Computed values

| crystal | space group | system | theory | remark | result | measured |
|---|---|---|---|---|---|---|
| Mg2Pb2SnS5 | No. 160 | +2.4% uniaxial strain along [0001] | r2SCAN | - | volume 22.8 Å³/atom | - |
| Rb2PdTeSe | No. 44 | - | PBEsol | - | formation energy -0.83 eV/atom | - |
| RbAg2RhF6 | No. 148 | +1.6% biaxial strain in the (11-20) plane | PBEsol | - | volume 16.6 Å³/atom | - |
| Zn2STe | R3m | - | BEEF-vdW | - | volume 25.2 Å³/atom | - |
| KAgZn3S2O2 | No. 8 | - | r2SCAN | - | formation energy -1.02 eV/atom | - |
| ScZrTe | P4/nmm | - | HSE06 | - | calculated band gap 0.00 eV | - |
| CoNiAgIr | No. 25 | - | HSE06 | - | net magnetic moment 1.06 μB/atom | - |
| Cs2CuAuBr6 | No. 139 | - | HSE06 | doubtful: two programs disagree under PBEsol | calculated band gap 1.44 eV | - |
| TiCr5Ga2 | P-4m2 | - | HSE06 | - | calculated band gap 0.00 eV | - |
| Sc2ZnAl | No. 123 | - | SG4 | - | formation energy -0.43 eV/atom | - |
| Cd5S4Se | No. 8 | - | SevenNet-0 (machine-learned potential) | without LO-TO splitting | highest zone-center phonon frequency 270 cm-1 | - |
| Ga3AlAs3Sb | R3m | +3.6% shear strain between [0001] and [1-100] | HSE06 | - | calculated band gap 0.66 eV | - |
| TiCu3 | Pmmn | -2% uniaxial strain along [010] | PBEsol | - | lowest optical phonon at the zone centre (negative if imaginary) 115.9 cm⁻¹ | - |
| half-Heusler NaCdAs | - | - | r2SCAN | - | volume 23.4 Å³/atom | NaCdAs (Pnma): volume = 22.71 Å³/atom (diffraction) |
| NaO3 | No. 4 | +1% uniaxial strain along [001], other dimensions held | PET-OMat-S (machine-learned potential) | without LO-TO splitting | highest zone-center phonon frequency 1051 cm-1 | - |
| rock-salt BaO | - | at 0.5 GPa | WC | - | volume 20.5 Å³/atom | - |